Formula; Symmetry; Case; Functional; Remark; Result; experimental value
Nb4MoSe10; R3m; -; DFT (r2SCAN); -; "elastic shear modulus 20 GPa; elastic modulus 51 GPa"; -
KLaSiSe4; P2_1; -; DD-r2SCANH with spin-orbit coupling; -; calculated band gap 3.73 eV; -
LiMgPdSn-type VFeCoSi; -; -; the study of a magnetic slab (r2SCAN); -; surface enhancement of the magnetic moment of the most magnetic element -0.42 μB; -
Na3Ba9Pd2; P-3m1; -; DFT (r2SCAN); -; mean E_vac for a set of vacancies 0.62 eV; -
LiCuFeO4; Imma; -; DFT (r2SCAN); -; formation enthalpy -1.34 eV/atom; -
Al35SnAs36; P-3m1; -; DFT (r2SCAN); -; "elastic shear modulus 42 GPa; elastic modulus 110 GPa"; -
Ag18Bi5AuSe18; P1; -; r2SCAN+rVV10; -; "density ρ 7.88 g/cm³; ΔE vs. competing phases 64 meV/atom; cohesive energy of the solid 3.07 eV/atom"; -
RbSb2Se4; P-1; (10-1) surface; the study of adsorption in HSE06 (starting from r2SCAN+rVV10's structures); -; HSE06 adsorption energy of CO -0.11 eV; -
Al2CS; P-3m1; -; the study of doping limits (r2SCAN+rVV10, against HSE06's band edges); -; "p-type doping limit above the VBM 0.62 eV; n-type doping limit below the CBM 0.31 eV"; -
AlTaO4; I4_1md; -; DFT (r2SCAN); -; "density ρ 7.30 g/cm³; ΔE vs. competing phases 42 meV/atom; cohesive energy of the solid 6.99 eV/atom"; AlTaO4 (alumotantite, Pbcn): density = 7.47 g/cm³
Hg2GeO4; Pnma; -; hybrid DFT (HSE06); -; calculated band gap 1.44 eV; -
Zn(SH)Br; P6_3mc; -; G0W0 with the Bethe-Salpeter equation (from r2SCAN); estimated for the indirect exciton, with the direct one at 4.62 eV; calculated optical energy gap from BSE on top of G0W0 4.46 eV; -
Ir4AgB3; Pmmm; -; DFT (r2SCAN); -; mean atomic volume 11.9 Å³/atom; -
SrMg2Cd9; I41/amd; -; DFT (r2SCAN); -; "elastic shear modulus 25 GPa; elastic modulus 65 GPa"; -
LaAuS2; Pbcm; -; DFT (r2SCAN); -; calculated Eg (direct) 1.70 eV; -
LaBiO4; P21/c; -; hybrid DFT (HSE06); -; calculated band gap 3.08 eV; -
La23NbAl72; P-6m2; nonmagnetic calculation; DFT (r2SCAN); -; "density ρ 4.10 g/cm³; cohesive energy of the solid 4.16 eV/atom; DOS(EF) 0.358 per eV per atom"; -
NaLuTi2O6; Pmc21; (010) surface; DFT (r2SCAN); -; specific surface energy 1.17 J/m²; -
Sm3NS3; Pnma; -; DFT (r2SCAN); -; "density ρ 5.95 g/cm³; ΔE vs. competing phases -3 meV/atom"; -
CuCrAs2S6; P21/c; -; r2SCAN+rVV10; -; calculated band gap 1.18 eV; -
ZnO; -; -; DFT (r2SCAN); -; "lightest principal electron mass 0.20 m₀; effective electron mass mn* in the direction of largest mass 0.21 m₀; splitting between the lowest and next conduction bands at the conduction band minimum 4.65 eV; smallest splitting between the lowest and next conduction bands near the conduction band minimum 4.51 eV; splitting between the spin-up and spin-down conduction band minima 0.00 eV; lowest hole effective mass in any crystal direction 1.63 m₀"; electron mass = 0.23 m_e (wurtzite, band mass, high-frequency limit, cyclotron resonance), hole mass = 0.59 m_e (wurtzite, single value)
IrSbTe; P2_13; (100) surface; DFT (r2SCAN); -; IP 4.98 eV; -
Sc2ZrAg; Fm-3m; -; DFT (r2SCAN); -; bulk modulus B0 73 GPa; -
KPrO2; R-3m; (10-17) surface; DFT (r2SCAN); -; specific surface energy 0.66 J/m²; -
ScSi2; I4_1/amd; -; DFT (r2SCAN); -; mean atomic volume 16.9 Å³/atom; ScSi2 (P6/mmm): volume = 14.97 Å³/atom (diffraction)
Tm2S3; P2_1/m; -; hybrid DFT (HSE06); 4f levels left out; calculated band gap 1.98 eV; Tm2S3 (cubic): band gap = 2.43 eV
Y15Ag16BiSe32; P1; -; hybrid DFT (HSE06); -; mean atomic volume 25.2 Å³/atom; -
Ba7Sr8PrO16; R-3m; -; r2SCAN0; 4f levels left out; calculated band gap 0.00 eV; -
Y15Ag16SbSe32; P1; -; DFT (PBEsol); -; net magnetic moment μ 0.00 μB per atom; -
Cd2P2Se6; R-3; -; r2SCAN+rVV10; -; mean atomic volume 24.8 Å³/atom; -
Ti6ZnSn; Pm-3; -; DFT (r2SCAN); -; mean atomic volume 17.1 Å³/atom; -
Mg2Mn2Ta2O9; P-3c1; -; DFT (r2SCAN); -; mean atomic volume 11.2 Å³/atom; -